{"formula": "aluminum antimonide", "sg": "F-43m, cubic", "case": "chlorine replacing antimony, 1 in 16", "xc": "B3LYP", "calculated largest eigenvalue gap in the neighborhood of the Fermi level [eV]": 1.077, "calculated ε(lowest unoccupied) − ε(highest occupied) [eV]": 1.006, "measured": "undoped AlSb (F-43m): band gap = 1.63 eV (300 K)"}
{"formula": "Bi5SbS2Te7", "sg": "Cm", "case": "sheet, 2 layers", "xc": "r2SCAN+D3(BJ)", "CBM effective mass [m0]": 0.18}
{"formula": "FeCoPt4Ni4", "sg": "P4mm, tetragonal", "case": "(110) slab, 3.8 Å film", "xc": "HSE", "remark": "doubtful", "spin polarization P close to the Fermi level [%]": -12.57}
{"formula": "Zn4SSe2Te", "sg": "Amm2, orthorhombic", "xc": "r²SCAN", "CBM effective mass [m0]": 0.15}
{"formula": "zinc oxide", "sg": "F-43m, cubic", "case": "silver replacing zinc, 1 in 16", "xc": "GGA-PBEsol", "remark": "doubtful: the moment doesn't fit the electron count, so bands are partly filled on this k-mesh", "net μ_spin per cell [Bohr magnetons]": 0.892, "maximum atom-resolved spin moment [Bohr magnetons]": 0.215}
{"formula": "TiW3", "sg": "Fm-3m, cubic", "case": "neutral titanium-on-tungsten antisite (next to 8 W), 32-atom cell", "xc": "vdW-DF-cx", "density of states N(E) averaged over approximately EF ± 0.4 eV [states/eV per atom]": 0.897}
{"formula": "magnesium peroxide", "sg": "Pa-3, cubic", "case": "tantalum replacing magnesium, 1 in 8", "xc": "LDA", "remark": "doubtful: it includes the strain energy of another functional's geometry", "substitution energy E_sub [eV]": -0.69}
{"formula": "Sr6NbO8", "sg": "Fm-3m", "case": "neutral O vacancy (6-fold site), 30-atom cell, from the pure elements", "xc": "MACE-MPA-0 (machine-learned potential)", "ΔEf [eV]": 7.70}
{"formula": "Pt5Cu2Ga", "sg": "Pbam, orthorhombic", "case": "(100) slab, 13.4 Å film", "xc": "HSE", "calculated energy band gap [eV]": 0.00}
{"formula": "CuO", "sg": "P42/mmc", "case": "P substituting for O, 5% P", "xc": "r²SCAN", "density of states N(E) averaged over approximately EF ± 0.4 eV [states/eV per atom]": 0.508}
{"formula": "Y6RuGa2", "sg": "P31m, trigonal", "case": "neutral ruthenium-on-yttrium antisite (12-fold site), 27-atom cell", "xc": "r²SCAN", "remark": "doubtful: the average over energy may be far from the value at the Fermi level itself, and can even change the other way", "density of states N(E) averaged over approximately EF ± 0.4 eV [states/eV per atom]": 0.851}
{"formula": "Sr2FeCoN4", "sg": "Cmc21", "xc": "LDA", "calculated energy band gap [eV]": 0.00}
{"formula": "Ga2AlN3", "sg": "C2221", "xc": "HSE", "calculated lowest direct band-gap energy E_dir [eV]": 3.810, "measured": "Ga2AlN3 (alloy, P63mc): band gap = 4.09 eV (film, photoluminescence peak)"}
{"formula": "Rb2PdH2", "sg": "I4/mmm, tetragonal", "xc": "r2SCAN+rVV10+SOC", "calculated energy band gap [eV]": 1.30}
{"formula": "TaMo3Se6Te2", "sg": "Cm, monoclinic", "xc": "r2SCAN+rVV10", "length of lattice vector a [angstrom]": 27.26, "b lattice parameter [angstrom]": 3.402, "lattice parameter c [angstrom]": 5.893}
{"formula": "LuIr3B2", "sg": "P6/mmm, hexagonal", "xc": "r2SCAN-L", "density of states N(E) averaged over approximately EF ± 0.4 eV [states/eV per atom]": 0.325}
{"formula": "SrFeRhAs2", "sg": "I-4m2, tetragonal", "case": "(100) slab, 4.0 Å film", "xc": "r²SCAN", "average nearest-neighbor distance [angstrom]": 2.527, "film thickness measured between the outermost atomic centers [angstrom]": 3.841, "minimum nearest-neighbour distance [angstrom]": 2.349}
{"formula": "FeCoGa", "sg": "I4mm", "xc": "r²SCAN", "magnetic moment per atom [μB/atom]": 1.44}
{"formula": "TiAg2Al9", "sg": "P4/mmm, tetragonal", "case": "gallium replacing aluminum (site 4 of 4), 5.56% Ga", "xc": "HSE", "density of states N(E) averaged over approximately EF ± 0.4 eV [states/eV per atom]": 0.328}
{"formula": "V2AuS4", "sg": "Imm2", "case": "(100) surface, 7.8 Å film", "xc": "r²SCAN", "density of states N(E) averaged over approximately EF ± 0.2 eV [states/eV per atom]": 0.505}
{"formula": "Ba3Ir4In4", "sg": "I-42m, tetragonal", "case": "neutral interstitial nitrogen atom, 33-atom cell", "xc": "GGA-PBEsol", "density of states N(E) averaged over approximately EF ± 0.4 eV [states/eV per atom]": 0.648}
{"formula": "Ca2Mg4Zn", "case": "(0001) film, about 15 Å thick (on the ordered crystal's own axes)", "xc": "MS0", "electron work function [eV]": 3.73}
{"formula": "MgSc3In", "sg": "Cmcm, orthorhombic", "case": "(110) slab, 9.1 Å film", "xc": "PET-MAD-S 1.6 (machine-learned potential)", "surface energy σ [J m-2]": 1.31}
{"formula": "YbPtSb", "sg": "F-43m, cubic", "case": "neutral antimony-on-platinum antisite, 24-atom cell, from the pure elements", "xc": "PET-OMat-S (machine-learned potential)", "ΔEf [eV]": 5.08}
{"formula": "Sc2Pd8Te", "sg": "P4/mmm, tetragonal", "xc": "r2SCAN+SOC", "density of states N(E) averaged over approximately EF ± 0.4 eV [states/eV per atom]": 0.295}
{"formula": "Ta4CN3", "sg": "P-6m2", "xc": "r²SCAN", "density of states N(E) averaged over approximately EF ± 0.2 eV [states/eV per atom]": 0.338}
{"formula": "Sr2AlNbO6", "sg": "Fm-3m", "case": "Pd substituting for Nb, 1 in 4", "xc": "AM05", "remark": "doubtful: it includes the strain energy of another functional's geometry", "substitution energy E_sub [eV]": 10.05}
{"formula": "Co3Cu2", "sg": "R-3m", "case": "(10-11) surface, 8.5 Å film", "xc": "r²SCAN", "magnetic moment per atom [μB/atom]": 1.10}
{"formula": "Ba2Zn4AlSn3", "sg": "P-4m2, tetragonal", "xc": "GGA-PBEsol", "mean atomic volume [Å³ per atom]": 23.8}
{"formula": "HfSeTe", "sg": "P-3m1, trigonal", "case": "2D form, 2 layers", "xc": "rev-vdW-DF2", "cleavage energy [J m-2]": 0.32}
{"formula": "Zn2Hg3S2Te3", "sg": "Cm, monoclinic", "xc": "r²SCAN", "mean atomic volume [Å³ per atom]": 28.8}
{"formula": "Ag8Ge", "sg": "I4/mmm, tetragonal", "xc": "LDA", "density of states N(E) averaged over approximately EF ± 0.2 eV [states/eV per atom]": 0.249}